Calculated properties

We ran r²SCAN on substitutional Si on the Ge site (Si_Ge) in Ir₂LaGeP in Cmme, no. 67 (1 in every 6 substituted) and found that its lattice parameter along the a axis is 5.900 Å, its unit-cell edge length b is 5.905 Å, its c lattice constant is 10.09 Å, its ⟨dNN⟩ (dopant site, 4-fold coordination) is 2.454 Å and its volume change per atom is -0.451 %.
We ran MACE-MPA-0 (machine-learned potential) on MoTaN in R3m, no. 160 and found that its bulk modulus K is 250 GPa.
We ran HSE on a (001)-oriented surface of tetragonal yttrium niobate in I4₁/a, no. 88 (5.4 Å thin film) and found that its calculated energy gap is 5.94 eV. Measurements on bulk YNbO4 (monoclinic fergusonite, C2/c) find a band gap of 4.55 eV (powder, UV-vis diffuse reflectance).
When high-temperature Ru₂Ge₃ is calculated with GGA-PBEsol, the calculated widest gap in the density of states around EF is 0.339 eV and the calculated energy separation between the highest filled and lowest empty states is 0.339 eV. In the lab, it shows a band gap of 0.34 eV (tetragonal (high-temperature), high-temperature phase, from resistivity, resistivity vs temperature).
We ran HSE on Ag4AlIn3Se8 in C2 and found that its ΔEf is -0.61 eV atom⁻¹.
When a neutral S vacancy (V_S) in B1 lanthanum monosulfide (calculated in a cell of 32 atoms) is calculated with GGA-PBEsol, the electronic density of states near the Fermi level (within about 0.4 eV) is 0.601 states/eV per atom.
When the (110) surface of Nb4WMo5 in P4/mmm (4.5 Å film) is calculated with SevenNet-0 (machine-learned potential), the surface energy γ is 2.37 J/m^2.
We ran DFT-LDA on Y₈Sb₃Te₄ in C2/m, no. 12 and found that its electronic density of states near the Fermi level (within about 0.4 eV) is 0.495 states/eV per atom.
When SbIn₃S₆ in P2₁/m, no. 11 is calculated with HSE (remark: doubtful: the step to a band edge, which was taken from another method's bands, may not hold here), the calculated energy gap is 2.24 eV.
When Pb substituting for Bi in Y3Sc3RuBi2 in P31m (1 in 6) is calculated with SOGGA11 (remark: doubtful: it includes the strain energy of another functional's geometry), the energy of substitution is 0.57 eV.
We ran r²SCAN on Y substituting for Te in γ-TeO2 in P212121 (1 in 8) and found that its ⟨dNN⟩ (dopant site, 4-fold coordination) is 2.265 Å and its volume change per atom is -1.105 %.
When a (110)-oriented surface of In₂PdSc in C2/m, no. 12 (6.7 Å thin film) is calculated with HSE12, the calculated energy gap is 0.00 eV.
We ran r²SCAN on a (110)-oriented surface of ZnRu₂V in Fm-3m, no. 225 (4.2 Å thin film) and found that its surface energy γ is 2.37 J/m^2.
When substitutional Ni on the Co site (Ni_Co) in Co₂Pt₂SiGe in P4mm, no. 99 (doped with 12.5% nickel) is calculated with r²SCAN, the lattice parameter along the a axis is 3.592 Å, the c lattice constant is 6.111 Å, the ⟨dNN⟩ (dopant site, 12-fold coordination) is 2.579 Å and the volume change per atom is -0.195 %.
When MoNb₂Te₆ in C2/m, no. 12 is calculated with HSE06+D3(BJ) (remark: doubtful), the electronic density of states near the Fermi level (within about 0.2 eV) is 0.182 states/eV per atom.
We ran mBEEF on Br substituting for Se in Mg4SeTe3 in R3m (1 in 4) (remark: doubtful: the moment doesn't fit the electron count, so bands are partly filled on this k-mesh) and found that its total spin moment per cell is 0.767 μB and its largest local spin magnetic moment μ_spin is 0.030 μB.
When the (11-20) surface of Li2BaCaP2 in P-3m1 (8.8 Å film) is calculated with SCAN+rVV10, the electron affinity (EA) is 1.96 eV.
We ran MACE-MPA-0 (machine-learned potential) on Zr substituting for Np in YNpSb2 in P4/mmm (1 in 8) and found that its energy of substitution is -0.81 eV.
We ran GGA-PBEsol on Ga₃BNAs₃ in Cm, no. 8 and found that its calculated energy gap is 0.00 eV.
We ran r²SCAN on substitutional Cd on the Au site (Cd_Au) in CuAu in Pmma, no. 51 (1 in every 16 substituted) and found that its electronic density of states near the Fermi level (within about 0.4 eV) is 0.280 states/eV per atom.
We ran GGA-PBEsol on neutral Ir on the Ni site (Ir_Ni) (next to 1 Ir and 11 Ni) in Ni₈Ir in I4/mmm, no. 139 (in the nickel-rich limit, using a cell of 27 atoms) and found that its E_f is 0.06 eV.
When a (001)-oriented surface of TiHf₂C₂ in C2/m, no. 12 (11.7 Å thin film) is calculated with HSE, the electronic density of states near the Fermi level (within about 0.2 eV) is 0.301 states/eV per atom.
We ran PET-MAD-S 1.6 (machine-learned potential) on Ti₄Sb₄Te₃Se in C2, no. 5 and found that its transverse wave speed cT in a polycrystalline solid is 2.400 km s⁻¹ and its elastic Debye temperature θD is 279.7 K.
We ran r²SCAN on Sb substituting for W in WMoSe2Te2 in P-3m1 (1 in 6) (remark: doubtful: it includes the strain energy of another functional's geometry) and found that its energy of substitution is 3.21 eV.